crystal & symmetry & system & theory & remark & result & experiment \\
\hline
lithium chromium titanate & #74 & - & DFT (PBEsol) & - & magnetic moment per atom 0.0 Bohr magnetons per atom & - \\
Pd3Al7 & #229 & - & PET-OMat-S (machine-learned potential) & - & polycrystalline longitudinal elastic wave velocity vl 5.737 km s⁻¹; speed of sound (shear waves, polycrystal) 2.878 km s⁻¹; θD from elastic constants 374.3 K & - \\
NaCl-type barium oxide & - & - & PET-OMat-S (machine-learned potential) & - & VRH shear modulus G 37.26 GPa; E_VRH 94.45 GPa; C11 120.2 GPa; C12 41.50 GPa; C44 35.94 GPa; Hill-averaged Poisson ratio 0.268 & shear modulus 35.37 GPa (rock salt, 298 K, adiabatic, Hill average of single-crystal constants, ultrasonic pulse), C11 126 GPa, C12 48.1 GPa (single crystal, 293 K, ultrasonic), C44 34 GPa (single crystal, single-crystal ultrasonics), Poisson's ratio 0.297 (isotropic average of measured elastic constants) \\
SnGeSiN4 & #6 & - & DFT (PBEsol) & - & conduction-band effective mass 0.28 mₑ & - \\
Cd2HgZn3S6 & #156 & - & PBE+D3(BJ) & - & hole effective mass mh* harmonically averaged over directions 0.440 mₑ & - \\
perovskite barium stannate & - & under uniaxial strain of -1% in the [111] direction & DFT (PBEsol) & - & a-axis lattice constant 4.121 Å; density 7.215 g/cm³; mean distance to the closest neighbouring atom 2.229 Å; min. Ba–1NN distance 2.902 Å; longest Ba bond length in the first coordination shell 2.926 Å; average lateral strain 0.244 % & unstrained BaSnO3 (cubic perovskite, Pm-3m): a = 4.116 Å; unstrained BaSnO3 (cubic, Pm-3m): density 7.24 g/cm³ (298 K) \\
TiIrO4 & I-4m2 & +2% uniaxial strain along [110], other dimensions held & DFT-LDA & - & calculated electronic band gap 0.0 eV & - \\
CuZnO2 & #99 & - & r²SCAN+rVV10 & - & volume 11 A^3/atom & - \\
magnesium orthostannate & #227 & lattice fixed to that of Mg2GeO4 & DFT (PBEsol) & without LO-TO splitting & maximum zone-center phonon frequency (no LO-TO splitting) 814 cm^-1 & - \\
WNbCrN3 & #155 & - & HSE03 & - & magnetic moment per atom 0.3 Bohr magnetons per atom & - \\
CaMgTa2N4 & I-4m2 & - & PET-OMat-S (machine-learned potential) & without LO-TO splitting & maximum zone-center phonon frequency (no LO-TO splitting) 677 cm^-1 & - \\
Al2ScN3 & #156 & - & DFT (PBEsol) & - & conduction-band effective mass 0.84 mₑ & - \\